CaMg2Sb2 in P-3m1, +1.2% biaxial strain in the (10-10) plane by PBEsol (remark: without LO-TO splitting) => highest optical phonon frequency at Γ 240 1/cm
orthorhombic SnGeO4 in Cmmm, +1% (001) biaxial strain by PBEsol (remark: without LO-TO splitting) => highest optical phonon frequency at Γ 755 1/cm
LaYRu6Si4 in Pmmm by PET-OMat-S (machine-learned potential) (remark: without LO-TO splitting) => highest optical phonon frequency at Γ 419 1/cm
spinel cadmium chromium sulfide, +1% biaxial (001) strain at constant perpendicular cell length by PBE (remark: without LO-TO splitting) => highest optical phonon frequency at Γ 357 1/cm; vs experiment: unstrained CdCr2S4 (cubic spinel, Fd-3m): highest zone-centre phonon = 396 cm⁻¹ (single crystal, Raman scattering)
orthorhombic InCuO in Pma2 by SevenNet-0 (machine-learned potential) (remark: without LO-TO splitting) => highest optical phonon frequency at Γ 659 1/cm
orthorhombic LiScHf2O6 in Pmm2 by MACE-MPA-0 (machine-learned potential) (remark: without LO-TO splitting) => highest optical phonon frequency at Γ 773 1/cm
ZrTi3O8 in Cmmm by SevenNet-l3i5 (machine-learned potential) (remark: without LO-TO splitting) => highest optical phonon frequency at Γ 756 1/cm
MgZnSe2 in R3m by PBEsol (remark: without LO-TO splitting) => highest optical phonon frequency at Γ 294 1/cm
tetragonal gold(I) chloride (AuCl) in P4_2/ncm by vdW-DF-C09 (remark: without LO-TO splitting) => highest optical phonon frequency at Γ 341 1/cm
orthorhombic Rb2PtS2 in Immm, -3.6% [100] uniaxial strain, lateral dimensions fixed by PBE (remark: without LO-TO splitting) => highest optical phonon frequency at Γ 342 1/cm
tetragonal CoCuAl in I4mm by PBEsol (remark: without LO-TO splitting) => highest optical phonon frequency at Γ 328 1/cm
tetragonal PZT 50/50 (Pb2ZrTiO6) in P4mm, -1.2% (001) biaxial strain by PBEsol (remark: without LO-TO splitting) => highest optical phonon frequency at Γ 792 1/cm
rhombohedral PtCu5Al2 in R-3m by EAM (force field) (remark: without LO-TO splitting) => highest optical phonon frequency at Γ 295 1/cm
Zn5C2Te in P-62m, -3% biaxial strain in the (0001) plane by r2SCAN (remark: without LO-TO splitting) => highest optical phonon frequency at Γ 777 1/cm
cubic KInSn in F-43m by PET-MAD-S 1.6 (machine-learned potential) (remark: without LO-TO splitting) => highest optical phonon frequency at Γ 165 1/cm
CoTiNiAl in Pmmm by EAM (force field) (remark: without LO-TO splitting) => highest optical phonon frequency at Γ 316 1/cm
CdSe, sheet by PW91 (remark: without LO-TO splitting) => highest optical phonon frequency at Γ 164 1/cm
GeC in R-3m by PBE (remark: without LO-TO splitting) => highest optical phonon frequency at Γ 919 1/cm
cubic LiIn in Fd-3m by LDA (remark: without LO-TO splitting) => highest optical phonon frequency at Γ 300 1/cm
CuAu-I-type Ga2SbAs by LDA (remark: without LO-TO splitting) => highest optical phonon frequency at Γ 244 1/cm
Cu2InGaO4 in P-3m1, -1.2% uniaxial strain along [1-100] by MACE-MPA-0 (machine-learned potential) (remark: without LO-TO splitting) => highest optical phonon frequency at Γ 659 1/cm
tetragonal potassium tetrachloropalladate(II) (K2PdCl4) in P4/mmm, +1.5% biaxial (001) strain at constant perpendicular cell length by rev-vdW-DF2 (remark: without LO-TO splitting) => highest optical phonon frequency at Γ 317 1/cm; vs experiment: unstrained K2PdCl4 (P4/mmm): highest zone-centre phonon = 332 cm⁻¹ (powder, far-infrared spectrum)
sphalerite zinc telluride, -1.2% (001) biaxial strain by BLYP+D3 (remark: without LO-TO splitting) => highest optical phonon frequency at Γ 184 1/cm; vs experiment: unstrained ZnTe (zinc blende, F-43m): highest zone-centre phonon = 177 cm⁻¹ (single crystal, 300 K, off-resonance Raman)
MnNi2Sb in P63/mmc by SevenNet-0 (machine-learned potential) (remark: without LO-TO splitting) => highest optical phonon frequency at Γ 189 1/cm